Simulation summary

Q: What does mBEEF give for LiScAuAl (space group F4̄3m)?
A: The directional harmonic mean hole mass ⟨1/m_h*⟩⁻¹ is 0.387 mₑ.

Task: estimate the r2SCAN result for MgCdPbZnSe₄ (space group I4̄) (uniaxially strained by +2% along [110]).
Answer: lattice parameter c 11.63 angstrom, ρ 5.237 g cm⁻³, average nearest-neighbour interatomic distance 2.560 angstrom, shortest Se–neighbor distance in the first coordination shell 2.457 angstrom, maximum distance from Se to its first-shell neighbors 2.957 angstrom and average Poisson strain -1.009 %

Task: estimate the HSE06 result for MgCd₆SeTe₆ (space group R3m).
Answer: conduction-band effective mass 0.11 mₑ

Q: What does PBEsol give for Nb₃Hg (space group Pm3̄n) (remark: without LO-TO splitting)?
A: The highest phonon wavenumber at q = 0 (without LO–TO splitting) is 208 cm^-1.

Task: estimate the SevenNet-0 (machine-learned potential) result for SrPbSn2O6 (space group R3) (+1.6% uniaxial strain along [0001]).
Answer: elastic strain energy 0.763 meV atom⁻¹ and uniaxial stress (+ tensile, − compressive) 0.954 GPa

Task: estimate the PET-MAD-S 1.6 (machine-learned potential) result for Cs₂BrIF₂ (space group I4mm).
Answer: average volume per atom 32.8 Å^3/atom

Q: What does PET-OMat-S (machine-learned potential) give for ScInAl₂N₄ (space group R3m) (remark: without LO-TO splitting)?
A: The highest phonon wavenumber at q = 0 (without LO–TO splitting) is 694 cm^-1.

Task: estimate the PBEsol result for ZnO (space group F4̄3m) ((110) in-plane biaxial strain of +1.6%).
Answer: average volume per atom 12.0 Å^3/atom
Experiment gives unstrained ZnO (P63mc) a volume of 11.90 Å³/atom (293 K, diffraction).

Q: What does LDA give for PtCu₃ (space group Pm3̄m) (at a pressure of 3 GPa)?
A: The density of electronic states g(E) within roughly 0.2 eV on either side of the Fermi level is 0.472 states/eV per atom.

Task: estimate the r2SCAN+D3(BJ) result for ordered Ga₂Te₂.₅Se₀.₅ (space group Cm).
Answer: mean separation ⟨d⟩ between selenium and its 3 closest neighbors 2.593 angstrom and mean separation ⟨d⟩ between tellurium and its 3 closest neighbors 2.695 angstrom

Q: What does HISS+SOC give for VW₂B₂ (space group P4/mbm)?
A: The average volume per atom is 10.6 Å^3/atom.

Task: estimate the MACE-MPA-0 (machine-learned potential) result for NaCuAsO4 (space group I-4).
Answer: elastic stiffness coefficient c44 14.60 GPa, polycrystalline Poisson's ratio ν (Hill average) 0.334, longitudinal sound velocity v_l (polycrystalline) 4.122 km/s, transverse elastic wave velocity in the polycrystal 2.058 km/s and elastic Debye temperature θ_D 280.5 K